Formula, Symmetry, System, expt., Method, Remark, Result
Ti6CuTe2, P-62m, "(10-10) surface, 6.1 Å film", -, HSE06, doubtful: it includes the strain energy of another functional's geometry, γ_surf 1.42 J/m²
LaRhSb2, P4/nmm, "(100) surface, 13.1 Å film", -, MACE-MPA-0 (machine-learned potential), -, γ_surf 0.64 J/m²
hexagonal Mg₄IrPtAl₂(112̄0) surface, P6̄m2, 10.8-Å-thick slab, -, PBEsol, -, work function 4.20 eV
monoclinic Sn₅GeSe₆, C2/m, -, -, HSE06, doubtful: it includes the strain energy of another functional's geometry, ΔEf -0.34 eV/atom
monoclinic ZnInGa, C2/m, -, -, HSE06, -, density of electronic states g(E) within roughly 0.2 eV on either side of the Fermi level 0.301 states/eV per atom
famatinite Cu₃SbS₄, -, "Ge_S, substitution level 1/16", -, PBEsol, -, density of electronic states g(E) within roughly 0.4 eV on either side of the Fermi level 0.359 states/eV per atom
orthorhombic MnRhP(001) surface, Pnma, 7.0-Å-thick slab, -, PBEsol, -, average nearest-neighbour interatomic distance 2.323 Å; distance between the top and bottom atomic planes of the slab 5.548 Å; min. internuclear distance 2.244 Å
monoclinic YSc₃In₂N₆, P2/m, -, -, AM05, -, calculated maximum gap around the Fermi energy 0.749 eV; calculated gap between the highest occupied and lowest unoccupied levels 0.749 eV
rhombohedral Zr₃V₂C₅, R3̄m, "Ti_Zr (site 2 of 2), substitution level 1/12", -, r²SCAN, "doubtful: the cells may differ in a second way, such as a distortion that only some of them made, so their differences needn't come from the stated change", length of lattice vector a 3.186 Å; c-axis lattice parameter 38.37 Å; atomic volume change ΔΩ/Ω0 -1.062 %
In3AlO6, R-3, "Cd substituting for Al (site 1 of 2), 1 in 4", -, r²SCAN+D4, -, calculated maximum gap around the Fermi energy 1.744 eV; calculated gap between the highest occupied and lowest unoccupied levels 0.000 eV
monoclinic KNbO₃, Pm, "Zn_Nb, substitution level 1/8", -, PBEsol, -, energy of substitution 10.31 eV
hexagonal AuCuGa₂O₄, P6̄m2, -, -, r²SCAN, -, length of lattice vector a 2.986 Å; c-axis lattice parameter 11.88 Å
tetragonal TiNi₄Cu₃(100) surface, I4/mmm, 9.1-Å-thick slab, -, MS1, -, calculated energy gap 0.00 eV
W3Cr, Fm-3m, "V substituting for Cr, 1 in 8", -, PBEsol, -, density of electronic states g(E) within roughly 0.4 eV on either side of the Fermi level 0.575 states/eV per atom
orthorhombic FeCoSi, Pnma, -, -, PBEsol, -, density of electronic states g(E) within roughly 0.4 eV on either side of the Fermi level 1.123 states/eV per atom; spin polarisation in the vicinity of the Fermi level -29.25 %; highest spin magnetic moment among all atomic sites 1.510 μ_B
triclinic MnWO₄, P1̄, -, "MnWO4 (wolframite, monoclinic P2/c): ordered moment = 4.5 μB (for Mn, 9 K, neutron diffraction)", r²SCAN, -, density of electronic states g(E) within roughly 0.4 eV on either side of the Fermi level 0.176 states/eV per atom; highest spin magnetic moment among all atomic sites 4.149 μ_B
monoclinic ordered In₂SSe₁.₅Te₀.₅, Pm, -, -, PET-OMat-S (machine-learned potential), doubtful: it includes the strain energy of another functional's geometry, ΔEf -0.45 eV/atom
Sc4ZrRu5, P4/mmm, -, -, MS1, -, calculated energy gap 0.00 eV
Sb2SSeTe, Cm, "sheet, 1 layer", -, SCAN+rVV10, doubtful, conduction band minimum below the vacuum level 4.94 eV
triclinic PdSe₆I₂, P1̄, "2D sheet, 1-layer-thick film", -, r²SCAN+D3(BJ), -, ΔEf -0.09 eV/atom
trigonal CoAl₅, P3̄m1, -, -, r²SCAN, -, V/N 14.6 Å3/atom
tetragonal V₅Ga₃, I4̄m2, "neutral Vac_V (next to 6 Ga and 6 V), cell size N_atoms = 32", -, HSE06, -, density of electronic states g(E) within roughly 0.4 eV on either side of the Fermi level 0.462 states/eV per atom
rhombohedral BeZn₃Se₄(112̄0) surface, R3m, 9.7-Å-thick slab, -, HSE06, -, conduction band minimum below the vacuum level 3.25 eV
orthorhombic TaW₂Mo, Immm, -, -, PET-OMat-S (machine-learned potential), -, incompressibility 261 GPa